Within vdW-DF-cx, HoRh2 (Fd-3m) is found to have a lattice parameter a of 7.423 Å. Experiment gives it a = 7.426 Å (C15 Cu2Mg type). scheelite strontium tungstate was studied in DFT (PBE), where its lattice parameter a equals 5.489 Å and its lattice constant c equals 12.136 Å. In experiments on it, a = 5.405, c = 11.9 Å (tetragonal). B1 yttrium mononitride was studied in DFT-LDA, where its lattice parameter a equals 4.820 Å. Experiment gives it a = 4.877 Å (NaCl type, 296 K). cubic sodium chlorate was studied in revTPSS, where its lattice parameter a equals 6.672 Å. As measured, it has a = 6.577 Å. Within optB86b-vdW, Ba$_2$GdInSe$_5$ (Cmc2$_1$) is found to have a lattice parameter a of 4.294 Å, a lattice parameter b of 18.805 Å and a lattice constant c of 13.269 Å. Experiment gives Ba2GdInSe5 (Cmc21) a = 4.269, b = 18.79, c = 13.269 Å (153 K, diffraction, on the paper's own axes). chalcopyrite AgFeSe$_2$ was studied in r2SCAN-L, where its lattice parameter a equals 5.941 Å and its lattice constant c equals 11.027 Å. BaFe$_2$Se$_3$ (Pnma) was studied in optB86b-vdW, where its lattice parameter a equals 11.577 Å, its lattice parameter b equals 5.354 Å and its lattice constant c equals 9.044 Å. When it is measured, a = 11.883, b = 5.414, c = 9.141 Å (5 K, diffraction, on the paper's own axes). D022 titanium trialuminide was studied in PBE0, where its lattice parameter a equals 3.810 Å and its lattice constant c equals 8.603 Å. Experimentally, it has a = 3.844, c = 8.596 Å (D0_22). lithium strontium aluminum fluoride (P-31c) was studied in MS2, where its lattice parameter a equals 5.068 Å and its lattice constant c equals 10.286 Å. As measured, LiSrAlF6 (P-31c) has a = 5.084, c = 10.21 Å (LiCaAlF6 type). CrB-type ZrPt was studied in vdW-DF3-opt2, where its lattice parameter a equals 3.425 Å, its lattice parameter b equals 10.354 Å and its lattice constant c equals 4.286 Å. cubic uranium(IV) oxide was studied in vdW-DF2, where its lattice parameter a equals 5.587 Å. In experiments on it, a = 5.449 Å (uraninite). hexagonal vanadium diboride was studied in HSE06 hybrid DFT, where its lattice parameter a equals 2.976 Å and its lattice constant c equals 2.979 Å. Measurements on VB2 (P6/mmm) find a = 2.998 Å.